We ran DFT (PBE) on ScCrSi2S6 (P2/c, no. 13) and found that its largest atomic magnetic moment is 2.64 Bohr magnetons, its μ_0M_s is 0.00 T and its ferromagnetic stabilization energy relative to the lowest competing magnetic order is -21 meV per magnetic atom. We ran DFT (PBE) on TaVMn (Imma, no. 74) and found that its largest atomic magnetic moment is 0.83 Bohr magnetons, its μ_0M_s is 0.00 T, its abs(P(EF)) is 0.0 % and its ferromagnetic stabilization energy relative to the lowest competing magnetic order is -6 meV per magnetic atom. When NiAs-type CrSe is calculated with r2SCAN meta-GGA, the largest atomic magnetic moment is 3.71 Bohr magnetons, the μ_0M_s is 1.21 T, the abs(P(EF)) is 100 % and the ferromagnetic stabilization energy relative to the lowest competing magnetic order is 26.8 meV per magnetic atom. In experiments on it, the ordered moment is 2.9 μB (powder, for Cr, in the basal plane, neutron diffraction). When Ti3ReFe4 (Im-3m, no. 229) is calculated with DFT-LDA, the largest atomic magnetic moment is 0.70 Bohr magnetons, the μ_0M_s is 0.28 T, the abs(P(EF)) is 65 % and the ferromagnetic stabilization energy relative to the lowest competing magnetic order is 25 meV per magnetic atom. When KMo2O5 (Cmmm, no. 65) is calculated with r2SCAN+U, the largest atomic magnetic moment is 0.83 Bohr magnetons, the μ_0M_s is 0.00 T, the abs(P(EF)) is 0.0 % and the ferromagnetic stabilization energy relative to the lowest competing magnetic order is -54 meV per magnetic atom. We ran r2SCAN+U on LaVO3 (Imma, no. 74) and found that its largest atomic magnetic moment is 1.46 Bohr magnetons and its ferromagnetic stabilization energy relative to the lowest competing magnetic order is -21.9 meV per magnetic atom. In the lab, LaVO3 (phase not stated) shows an ordered moment of 1.31 μB (for V, 4.2 K). When Tl2Mn2CrS4 (Ibam, no. 72) is calculated with r2SCAN+rVV10, the largest atomic magnetic moment is 3.84 Bohr magnetons, the μ_0M_s is 0.00 T and the ferromagnetic stabilization energy relative to the lowest competing magnetic order is -341.1 meV per magnetic atom. We ran r2SCAN meta-GGA on GdTaN2 (P63/mmc) and found that its largest atomic magnetic moment is 6.87 Bohr magnetons, its μ_0M_s is 1.65 T, its abs(P(EF)) is 82 % and its ferromagnetic stabilization energy relative to the lowest competing magnetic order is 3 meV per magnetic atom. We ran r2SCAN meta-GGA on Gd3CuAl5 (P-62m, no. 189) (remark: the magnetic order is undecided) and found that its largest atomic magnetic moment is 7.14 Bohr magnetons, its μ_0M_s is 0.00 T, its abs(P(EF)) is 0.0 % and its ferromagnetic stabilization energy relative to the lowest competing magnetic order is -22 meV per magnetic atom. We ran r2SCAN meta-GGA on Na4LiCoS4 (I222, no. 23) and found that its largest atomic magnetic moment is 2.54 Bohr magnetons, its μ_0M_s is 0.00 T and its ferromagnetic stabilization energy relative to the lowest competing magnetic order is -16 meV per magnetic atom. When Rb2NaCeF6 (Fm-3m, no. 225) is calculated with r2SCAN+U (remark: the magnetic order is undecided), the largest atomic magnetic moment is 0.93 Bohr magnetons, the μ_0M_s is 0.06 T and the ferromagnetic stabilization energy relative to the lowest competing magnetic order is 0.0 meV per magnetic atom. When CoCrF6 (I4/m, no. 87) is calculated with r2SCAN+U, the largest atomic magnetic moment is 3.12 Bohr magnetons, the μ_0M_s is 0.11 T and the ferromagnetic stabilization energy relative to the lowest competing magnetic order is -49 meV per magnetic atom.